Calculated properties

## B1 InN
GGA-PBEsol results
aggregate compressional wave velocity VP: 6.122 km s⁻¹
transverse elastic wave velocity in the polycrystal: 3.510 km s⁻¹
θD from the mean sound velocity: 499.2 K
observed: InN (wurtzite, P63mc): Debye temperature 660 K (calorimetric, calorimetry)

## Sr₂PbO₄ (Pbam), -0.75% uniaxial strain along [100]
GGA-PBEsol results
strain energy: 0.474 meV per atom
stress along the uniaxial loading direction (positive for tension): -1.141 GPa

## ScBN₂ (Pna2₁)
PET-OMAD-S (machine-learned potential) results
average volume per atom: 9.0 Å3/atom

## TiP-type ZrAs (P6₃/mmc), started as P63/mmc
GGA-PBEsol results
DOS near EF (about ±0.2 eV): 0.300 states/eV per atom

## LiNbO₃ (C2/m), -1% biaxial strain in the (001) plane
GGA-PBE results
largest O–ligand distance in the first coordination shell: 2.073 angstrom
relative change in the (001) interplanar spacing: -0.613 %

## low quartz (SiO₂), -1.2% biaxial strain in the (0001) plane
Tersoff (force field) results
average volume per atom: 13.6 Å3/atom
observed: unstrained SiO2 (P3221): volume 12.57 Å³/atom (diffraction)

## ordered WSe₀.₂₅S₁.₇₅ (Cm), -2.4% biaxial strain in the (100) plane, other dimensions held
PBE+D3(BJ) results
avg. NN distance rNN: 2.402 angstrom
shortest bond length from W to its first coordination sphere: 2.388 angstrom
largest W–ligand distance in the first coordination shell: 2.517 angstrom

## Cd₂Zn₆S₅Se₃ (P3m1)
GGA-PBEsol results
electron effective mass m*: 0.12 m_0